Formula & Symmetry & Case & Theory & Remark & Top optical phonon [cm-1] & experimental value \\
\hline
CdPbPF & P4/nmm & - & optB88-vdW & without LO-TO splitting & 291 & - \\
cubic spinel Ge$_{3}$N$_{4}$ & - & +0.75% biaxial strain in the (001) plane & DFT (PBEsol) & without LO-TO splitting & 814 & unstrained Ge3N4 (Fd-3m): highest zone-centre phonon = 854 cm⁻¹ (polycrystal, Raman) \\
MoTi$_{4}$C$_{5}$ & R-3m & - & GFN1-xTB (tight binding) & without LO-TO splitting & 588 & - \\
cubic LaH$_{3}$ & - & +0.5% uniaxial strain along [110] & revPBE & without LO-TO splitting & 937 & - \\
PtRbCsI$_{6}$ & F-43m & - & MACE-MPA-0 (machine-learned potential) & without LO-TO splitting & 175 & - \\
NaBBr4 & Cmcm & - & PET-MAD-S 1.6 (machine-learned potential) & without LO-TO splitting & 597 & - \\
NbKCl$_{6}$ & F-43m & - & SevenNet-l3i5+D3(BJ) (machine-learned potential) & without LO-TO splitting & 360 & - \\
NbAlO$_{4}$ & Cmmm & +3% uniaxial strain along [001], other dimensions held & DFT (PBE) & without LO-TO splitting & 785 & - \\
low cristobalite (SiO$_{2}$) & - & -1% uniaxial strain along [001] & DFT (PBEsol) & without LO-TO splitting & 1180 & unstrained SiO2 (P41212): highest zone-centre phonon = 1196 cm⁻¹ (powder, infrared spectroscopy) \\
BiSb & R3m & +4.5% uniaxial strain along [0001], other dimensions held & MACE-MPA-0 (machine-learned potential) & doubtful: it relaxed to a cell whose proportions differ from the given one's by over 8%; without LO-TO splitting & 139 & - \\
2H-SiC & P6$_{3}$mc & -1.5% uniaxial strain along [0001] & PET-OMAD-S (machine-learned potential) & without LO-TO splitting & 854 & unstrained SiC (3-layer polytype, F-43m): highest zone-centre phonon = 795 cm⁻¹ (Raman) \\
C & - & two-dimensional crystal, -0.5% uniaxial strain in its plane, at right angles to a shortest lattice vector & DFT-LDA & doubtful: the k-mesh, or the interpolation on it, may be too coarse; without LO-TO splitting & 1623 & - \\
AgAuNi$_{2}$ & P2/m & - & MACE-MPA-0 (machine-learned potential) & without LO-TO splitting & 226 & - \\
ZnYbS$_{2}$ & R-3m & - & MACE-MPA-0 (machine-learned potential) & without LO-TO splitting & 296 & - \\
InMg & Pm-3m & - & AM05 & without LO-TO splitting & 185 & - \\
Sc3AlO6 & R3 & - & MACE-MPA-0 (machine-learned potential) & without LO-TO splitting & 642 & - \\